β-KrF2 / vdW-DF3-opt2 (remark: without LO-TO splitting) / top zone-centre optical mode: 512 cm^-1
AuI (P-3m1, trigonal) / HSE06+D3 (remark: without LO-TO splitting) / top zone-centre optical mode: 125 cm^-1
TlGeP (P3m1) / HSE06 (remark: without LO-TO splitting) / top zone-centre optical mode: 362 cm^-1
MnCoNi4 (Pmm2, orthorhombic), P = 10 GPa / MEAM (force field) (remark: without LO-TO splitting) / top zone-centre optical mode: 341 cm^-1
Bi2Ti4O11 (C2/m), -0.5% uniaxial strain along [010] / r2SCAN (remark: without LO-TO splitting) / top zone-centre optical mode: 898 cm^-1
TiPtCu2 (Cmcm) / SevenNet-0 (machine-learned potential) (remark: without LO-TO splitting) / top zone-centre optical mode: 179 cm^-1
TiS2 (R3m, rhombohedral), at the lattice parameters of TiSe2 / HSE06+D3(BJ) (remark: without LO-TO splitting) / top zone-centre optical mode: 383 cm^-1
ordered Hg0.8Cd0.2S0.2Se0.8 (Imm2, orthorhombic) / PET-OMAD-S (machine-learned potential) (remark: without LO-TO splitting) / top zone-centre optical mode: 246 cm^-1
La2AgSi (Fm-3m, cubic) / MACE-MPA-0 (machine-learned potential) (remark: without LO-TO splitting) / top zone-centre optical mode: 162 cm^-1
TiIr2In (Fm-3m) / r2SCAN (remark: without LO-TO splitting) / top zone-centre optical mode: 209 cm^-1
ZnHfN2 (R-3m) / GAM (remark: without LO-TO splitting) / top zone-centre optical mode: 594 cm^-1
ZrTi2Se6 (R-3, rhombohedral), (0001) biaxial strain, ε = +4.5% / GFN1-xTB (tight binding) (remark: doubtful: it relaxed to a cell whose proportions differ from the given one's by over 8%; without LO-TO splitting) / top zone-centre optical mode: 214 cm^-1
InBiS3 (Cmc21) / MACE-MPA-0+D3(BJ) (machine-learned potential) (remark: without LO-TO splitting) / top zone-centre optical mode: 308 cm^-1
KAuO (I4/mmm, tetragonal) / HISS (remark: without LO-TO splitting) / top zone-centre optical mode: 576 cm^-1
Ca3S2Te (P-3m1, trigonal) / PET-OMat-S (machine-learned potential) (remark: without LO-TO splitting) / top zone-centre optical mode: 283 cm^-1
Cs3AuCl2 (I4/mmm, tetragonal) / MACE-MPA-0 (machine-learned potential) (remark: without LO-TO splitting) / top zone-centre optical mode: 101 cm^-1
ordered Sr0.5Ca0.5PdO3 (Amm2, orthorhombic) / r2SCAN (remark: without LO-TO splitting) / top zone-centre optical mode: 633 cm^-1
ZrSnSSe3 (P3m1), at 1 GPa / HSE06+D3 (remark: without LO-TO splitting) / top zone-centre optical mode: 321 cm^-1
In2TeS (Pmn21) / PET-OMAD-S (machine-learned potential) (remark: without LO-TO splitting) / top zone-centre optical mode: 276 cm^-1
Sn7Ge3PbSi (P3m1, trigonal) / PET-OMat-S (machine-learned potential) (remark: without LO-TO splitting) / top zone-centre optical mode: 289 cm^-1
tetragonal BaWO4, (001) biaxial strain, ε = -1% / r2SCAN (remark: without LO-TO splitting) / top zone-centre optical mode: 941 cm^-1 [experiment: unstrained BaWO4 (I41/a): highest zone-centre phonon = 925 cm⁻¹ (spontaneous Raman)]
ZnPt2In (Pmm2, orthorhombic), (010) biaxial strain, ε = +1% / HSE06 (remark: without LO-TO splitting) / top zone-centre optical mode: 190 cm^-1
B3 BeS, (110) biaxial strain, ε = +2% / PBEsol (remark: without LO-TO splitting) / top zone-centre optical mode: 562 cm^-1
EuScZn4 (Pmmm, orthorhombic) / r2SCAN (remark: without LO-TO splitting) / top zone-centre optical mode: 217 cm^-1
CdHgZn2S4 (P-42m), +3.6% shear strain between [110] and [001] / PET-OMAD-S (machine-learned potential) (remark: without LO-TO splitting) / top zone-centre optical mode: 303 cm^-1
ε-InSe, P = 4 GPa / rev-vdW-DF2 (remark: without LO-TO splitting) / top zone-centre optical mode: 237 cm^-1 [experiment: InSe (P-6m2) at ambient pressure: highest zone-centre phonon = 226 cm⁻¹ (Raman scattering)]
CdZn2Te3 (C2221, orthorhombic) / PET-OMat-S (machine-learned potential) (remark: without LO-TO splitting) / top zone-centre optical mode: 174 cm^-1
half-Heusler TiRhSb (F-43m, cubic) / vdW-DF (remark: without LO-TO splitting) / top zone-centre optical mode: 205 cm^-1
Nb2Ti2CN (Pm, monoclinic) / PBEsol (remark: doubtful: it relaxed to a cell whose proportions differ from the given one's by over 8%; without LO-TO splitting) / top zone-centre optical mode: 677 cm^-1
HfS2 (Pca21, orthorhombic) / vdW-DF (remark: without LO-TO splitting) / top zone-centre optical mode: 372 cm^-1 [experiment: HfS2 (P-3m1): highest zone-centre phonon = 336 cm⁻¹ (single crystal, Raman scattering)]
BiGaF6 (R-3), +0.5% biaxial strain in the (11-20) plane / HSE06 (remark: without LO-TO splitting) / top zone-centre optical mode: 604 cm^-1
AgCuIn2Te4 (I-4), at 4 GPa / PBE0 (remark: without LO-TO splitting) / top zone-centre optical mode: 195 cm^-1